First-principles data

N12-SX run on InAlAsSb [Pmn21], (110) surface, 15.0 Å film finished: electron affinity = 3.50 eV
N12-SX run on LiCl, (110) film, about 12 Å thick, with Na for the outermost Li finished: theoretical band gap = 4.21 eV
HSE06 hybrid DFT run on rhombohedral Ge5S2Se2Te [R3m], (11-20) slab, 3.9 Å slab finished: mean distance to the nearest neighbour = 2.499 Å, distance between the film's outermost nuclei = 2.133 Å, shortest distance between two atoms = 2.368 Å
r2SCAN+D3(BJ) run on monoclinic C4MoWZr2 [P2/m], neutral Zr-on-Mo antisite (ZrMo), calculated in a cell of 32 atoms finished: density of states within about 0.4 eV of the Fermi level = 0.293 states/eV per atom
HSE12s run on CrGdO4 zircon, (110) slab, 7.6 Å slab finished: largest spin moment on one atom = 6.970 μB
r2SCAN+rVV10 run on tetragonal CoMnNi2 [P4/mmm], substitutional vanadium on the Mn site, 1 in every 8 substituted (remark: doubtful) finished: density of states within about 0.4 eV of the Fermi level = 0.640 states/eV per atom, spin polarisation near the Fermi level = -36.56 %, net spin moment of the cell = 46.9 μB, largest spin moment on one atom = 3.596 μB
r2SCAN+rVV10 run on AgAlO2 [P63/mmc], As substituting for Al, 1 in 8 finished: substitution energy = 7.60 eV
r2SCAN meta-GGA run on tetragonal CuTaTi [P4/nmm] finished: lattice constant a = 3.203 Å, lattice constant c = 9.048 Å, density = 10.46 g/cm³, mean distance to the nearest neighbour = 2.687 Å, shortest distance between two atoms = 2.595 Å
PET-OMat-S (machine-learned potential) run on tetragonal SSe4Sr5 [I4/mmm] finished: shear modulus (Hill average) = 27.92 GPa, Young's modulus (Hill average) = 68.19 GPa, elastic constant C11 = 76.04 GPa, elastic constant C12 = 31.60 GPa, elastic constant C13 = 14.69 GPa, elastic constant C33 = 92.94 GPa
SevenNet-0 (machine-learned potential) run on monoclinic GdNbO4, substitutional Eu on the Gd site (EuGd), 1 in every 4 substituted finished: substitution energy = 1.90 eV
r2SCAN+SOC run on orthorhombic Hf2N2TiZr [Amm2] finished: density of states within about 0.2 eV of the Fermi level = 0.412 states/eV per atom
PET-MAD-S 1.6 (machine-learned potential) run on hexagonal AuMg3Pd2Y3 [P-62m] finished: bulk modulus = 68 GPa
HSE06 hybrid DFT run on Mg2Zn2Al [P4/mbm], (100) surface, 13.2 Å film finished: work function = 3.72 eV
r2SCAN+D3(BJ) run on trigonal Au2Zn3 [P-3m1] finished: density of states within about 0.2 eV of the Fermi level = 0.289 states/eV per atom
r2SCAN meta-GGA run on kotulskite (PdTe), neutral interstitial Pd (Pd(i)), calculated in a cell of 32 atoms finished: largest shift of a host atom = 0.194 Å
r2SCAN+SOC run on SrInSn4 [Immm], neutral Sr vacancy, 24-atom cell finished: density of states within about 0.4 eV of the Fermi level = 0.432 states/eV per atom
GGA-PBEsol run on trigonal AlCo8Nb3 [P3m1], neutral Co-on-Nb antisite (CoNb) (next to 1 Al, 12 Co and 3 Nb), calculated in a cell of 36 atoms finished: density of states within about 0.4 eV of the Fermi level = 1.327 states/eV per atom, spin polarisation near the Fermi level = -16.16 %, net spin moment of the cell = 14.54 μB, largest spin moment on one atom = 1.350 μB
HSE06 hybrid DFT run on orthorhombic OZnZr3 [Cmcm] finished: density of states within about 0.4 eV of the Fermi level = 0.455 states/eV per atom
MACE-MPA-0 (machine-learned potential) run on tetragonal AsPd4Sn3Sr2 [P-4m2], substitutional Ni on the Pd site (NiPd) (site 3 of 3), 1 in every 16 substituted finished: substitution energy = 0.67 eV
DFT-LDA run on tetragonal AlPt3 [P4/mbm] finished: density of states within about 0.4 eV of the Fermi level = 0.546 states/eV per atom
r2SCAN meta-GGA run on tetragonal BaSrZn2 [P4/mmm] finished: lattice constant a = 3.964 Å, lattice constant c = 8.010 Å
SevenNet-0 (machine-learned potential) run on cubic CoMoTaTi [F-43m] finished: shear modulus (Hill average) = 40.08 GPa, Young's modulus (Hill average) = 113.3 GPa, elastic constant C11 = 273.1 GPa, elastic constant C12 = 188.9 GPa, elastic constant C44 = 38.76 GPa, Poisson's ratio (Hill average) = 0.413
r2SCAN meta-GGA run on monoclinic Hg2Se2Te3Zn3 [Cm], neutral interstitial Te (Te(i)), calculated in a cell of 30 atoms finished: largest shift of a host atom = 2.589 Å
sX-LDA run on Al2AsInP2, (100) film, approximately 8 Å thick, indexed in the ordered unit cell, with Sb on the outermost As sites finished: theoretical smallest direct gap = 1.445 eV
r2SCAN meta-GGA run on Co3In2O8 [C2/m], neutral Co vacancy (site 2 of 2), 26-atom cell, from the pure elements finished: formation energy = 5.80 eV
DD-RSH-CAM run on tetragonal FeO4V [I-4m2] finished: theoretical widest gap near the Fermi level = 5.562 eV, theoretical gap between filled and empty levels = 5.562 eV, largest spin moment on one atom = 4.209 μB; vs observed: FeO4V (P-1): ordered moment 4.51 μB (for Fe, the largest of three sites, along the ellipse's major axis, at 2 K, by neutron diffraction); FeO4V (phase I, P-1): band gap 2.1 eV
GGA-PBEsol run on orthorhombic Ag3CuTe4Ti [I222] finished: median energy of the optical transitions = 2.751 eV, energy of mixing from Cu4TiTe4 and Ag4TiTe4 in the I-42m structure = -9.683 meV/atom
GGA-PBEsol run on monoclinic MoN2Ta [P2] finished: density of states within about 0.4 eV of the Fermi level = 0.384 states/eV per atom, shear modulus (Hill average) = 203.3 GPa, Young's modulus (Hill average) = 514.8 GPa, Poisson's ratio (Hill average) = 0.266, longitudinal speed of sound in a polycrystal = 7.191 km/s, transverse speed of sound in a polycrystal = 4.062 km/s
r2SCAN meta-GGA run on orthorhombic AlY2Zn [Amm2], neutral Zn-on-Al antisite (ZnAl), calculated in a cell of 24 atoms finished: largest shift of a host atom = 0.110 Å
r2SCAN meta-GGA run on In3GaN4 [I-42m], Sn substituting for In (site 2 of 2), 8.33% Sn finished: lattice constant a = 4.876 Å, lattice constant c = 9.757 Å, mean distance from the doped site to its 4 nearest neighbours = 2.119 Å, change in volume per atom = 0.474 %
HSE06 hybrid DFT run on hexagonal HfNi6Si6 [P6/mmm] finished: theoretical band gap = 0.00 eV
HISS run on trigonal MgSe3TeZn3 [P3m1], (11-20) slab, 10.3 Å slab finished: theoretical band gap = 2.91 eV